First-principles data

r2SCAN predicts that tetragonal YAgO (space group #129) has a volume of 18.4 Å³ per atom.
r2SCAN+D3(BJ) gives Sc4GeO8 (space group C2/m) (remark: doubtful: it includes the strain energy of another functional's geometry) a formation energy of -3.32 eV per atom.
HSE06 predicts that orthorhombic tantalum digermanide (space group #70) has a density of states within about 0.2 eV of the Fermi level of 0.231 states/eV per atom.
DD-r2SCANH predicts that monoclinic Sr2Ca4TeSe5 (space group #5) (strained +3.38% in shear between [100] and [010]) has a computed band gap of 3.43 eV.
r2SCAN gives monoclinic Ga3AlPN3 (space group #6) a formation energy of -0.62 eV per atom.
PET-OMAD-S (machine-learned potential) predicts that orthorhombic CdHg3S2Te2 (space group #38) has a shear modulus (Hill average) of 11.12 GPa, a Young's modulus (Hill average) of 30.98 GPa, a Poisson's ratio (Hill average) of 0.393, a longitudinal speed of sound in a polycrystal of 2.951 km/s, a transverse speed of sound in a polycrystal of 1.240 km/s and an elastic Debye temperature of 134.8 K.
AK13 predicts that Na3MnH6 (space group R-3) has a largest spin moment on one atom of 2.108 μB.
r2SCAN gives cubic magnesium orthogermanate (space group #227) (+1.5% uniaxial deformation along [001]) (remark: without LO-TO splitting) a highest zone-center phonon frequency of 765 cm⁻¹. Experimentally, unstrained Mg2GeO4 (Fd-3m) has a highest zone-centre phonon of 777 cm⁻¹ (powder, Raman).